Computed values

| compound | symmetry | system | lab value | functional | remark | result |
|---|---|---|---|---|---|---|
| NaCl-type BaSe | - | - | highest zone-centre phonon 100 cm⁻¹ (infrared reflection TO mode) | PET-OMat-S (machine-learned potential) | without LO-TO splitting | highest zone-center phonon 99 cm⁻¹ |
| Ga₄Al₂N₅P | P3m1, No. 156 | +2.4% equibiaxial strain in (0001) | - | PET-OMAD-S (machine-learned potential) | - | energy relative to the unstrained cell 13.55 meV/atom; mean in-plane stress, positive in tension 7.079 GPa |
| Ni7Au | P4/mmm | -4.5% biaxial strain in the (001) plane | - | DFT-PBE | - | lattice constant a 4.926 Å; lattice constant c 3.752 Å; density 11.09 g/cm³; mean distance to the nearest neighbour 2.420 Å; shortest distance from Ni to its first shell of neighbours 2.376 Å; longest distance from Ni to its first shell of neighbours 2.602 Å |
| NiFe₂ | Fm3̄m, No. 225 | - | - | DFT (LDA) | - | magnetic moment 2.07 μB per atom |
| La2MnFeO6 | Fm-3m | - | - | DFT-PBE | - | formation energy -2.45 eV per atom |
| NbFe₆Ge₆ | P6/mmm, No. 191 | ferromagnetic (0001) sheets with alternating magnetization | NbFe6Ge6 (P6/mmm): ordered moment 2.05 μB (for Fe, 2 K, powder neutron diffraction) | DFT-PBE | - | density of states within about 0.4 eV of the Fermi level 0.747 states/eV per atom; largest spin moment on one atom 2.055 μB; energy relative to the ferromagnetic start -43.94 meV per Fe atom |
| ZrSn2PtSe8 | C2/m | - | - | DFT-PBEsol | - | volume 25.2 Å³ per atom |
| PdPtTe₂ | C2/m, No. 12 | - | - | DFT (LDA) | - | density of states within about 0.2 eV of the Fermi level 0.523 states/eV per atom |
| SnGeSeTe | Pmn2₁, No. 31 | - | - | LDA (VWN) | - | computed band gap 0.18 eV |
| GeBi₂SeTe₃ | Imm2, No. 44 | - | - | DFT-PBE | without LO-TO splitting | highest zone-center phonon 207 cm⁻¹ |
| Ba₂BiTaO₆ | R3̄, No. 148 | - | Ba2BiTaO6 (R-3): band gap 3.2 eV (film, 40 nm, optical absorption) | HSE06@PBE | - | computed band gap 3.79 eV |
| wurtzite CdSe | - | - | volume 28.05 Å³/atom (diffraction) | DFT-r2SCAN | - | volume 29.0 Å³ per atom |
| w-BN | - | - | Knoop hardness 33.3 GPa (Knoop microhardness), longitudinal speed of sound 16000 m/s (wurtzite, orientational average, inelastic X-ray scattering), transverse speed of sound 11450 m/s, or 11.45 km/s (wurtzite, orientational average, inelastic X-ray scattering); BN (cubic, F-43m): Poisson's ratio 0.15 | DFT (LDA) | - | elastic constant C33 1092 GPa; elastic constant C44 343.7 GPa; Poisson's ratio (Hill average) 0.125; Vickers hardness (empirical estimate) 60.79 GPa; longitudinal speed of sound in a polycrystal 16.23 km/s; transverse speed of sound in a polycrystal 10.63 km/s |
| NbMoN₂ | P3̄m1, No. 164 | -1% equibiaxial strain in (0001) | - | DFT-PBEsol | - | density of states within about 0.2 eV of the Fermi level 0.377 states/eV per atom; mean Fermi velocity 6.237 10⁵ m/s; energy relative to the unstrained cell 4.880 meV/atom; mean in-plane stress, positive in tension -7.417 GPa |
| L12 FePt3 | Pm-3m | - | volume 14.42 Å³/atom (diffraction) | CHGNet 0.3.0 (machine-learned potential) | not the ground state | volume 14.7 Å³ per atom |
| TaGeSi | Fdd2, No. 43 | [100] axis strained uniaxially by +1.5% | - | PET-OMat-S (machine-learned potential) | - | energy relative to the unstrained cell 2.396 meV/atom; uniaxial stress, positive in tension 3.253 GPa |
| Hf₅S₇Se₃ | P3m1, No. 156 | - | - | r2SCAN+D3(BJ) | doubtful: it includes the strain energy of another functional's geometry | formation energy -1.78 eV per atom |
| Ge₂CdZnO₄ | Pm, No. 6 | - | - | DFT-PBE | - | mean distance from the Ge site to its 4 nearest neighbours 2.136 Å |
| ThPt₂Si₂ | I4/mmm, No. 139 | - | - | DFT-r2SCAN | - | lowest optical phonon at the zone centre (negative if imaginary) 31.71 cm⁻¹ |
| InGa₂Sb₂As | P3m1, No. 156 | - | - | DFT-PBEsol | - | computed band gap 0.00 eV |
| argutite (GeO₂) | - | - | bulk modulus 265 GPa (rutile type, K' fixed at 4, high-pressure X-ray diffraction) | MACE-MPA-0 (machine-learned potential) | - | bulk modulus 204 GPa |
| ZrTi₂N₃ | P3̄m1, No. 164 | [0001] axis strained uniaxially by +0.75% | - | rev-vdW-DF2 | - | volume 10.4 Å³ per atom |
| 2H-WSSe | - | -1% equibiaxial strain in (0001) | WSSe (Janus 2H-type monolayer, P3m1): highest zone-centre phonon 420 cm⁻¹ (monolayer, 298 K, Raman) | PBE+D3(BJ) | without LO-TO splitting | highest zone-center phonon 420 cm⁻¹ |
| BaPbH₆ | R3̄m, No. 166 | - | - | WC | - | elastic constant C11 68.92 GPa; elastic constant C12 17.35 GPa; elastic constant C13 6.41 GPa; elastic constant C33 124.2 GPa; elastic constant C44 -0.50 GPa |
| AgAuCrO₃ | C2/c, No. 15 | - | - | DFT-r2SCAN | - | magnetic moment 0.35 μB per atom |
| GeSSe | P3m1 | - | - | optB88-vdW | - | lowest optical phonon at the zone centre (negative if imaginary) 124.8 cm⁻¹ |
| AlB₃N₄ | P6̄m2, No. 187 | pressure: 6 GPa | - | DFT-HSE06 | - | computed smallest direct gap 3.251 eV |
| Sc2Y2AlN5 | R3m | +0.75% biaxial strain in the (0001) plane | - | DFT-PBEsol | doubtful: the gap is so narrow that the bands may be crossed or inverted | computed band gap 0.07 eV |
| TiSiO₄ | F4̄3m, No. 216 | pressure: 1.5 GPa | - | B3LYP | - | computed band gap 6.18 eV |
| NbW | P4/mmm, No. 123 | - | - | DFT-PBE | - | volume 17.4 Å³ per atom |
| Pb₂Se₂VO₈Cl | P2₁, No. 4 | pressure: 2 GPa | Pb2Se2VO8Cl (P21) at ambient pressure: volume 15.75 Å³/atom (293 K, diffraction) | DFT (LDA) | - | volume 14.3 Å³ per atom |
| HgMn₂SSe₂ | Imm2, No. 44 | - | - | DFT-PBE | - | volume 26.1 Å³ per atom |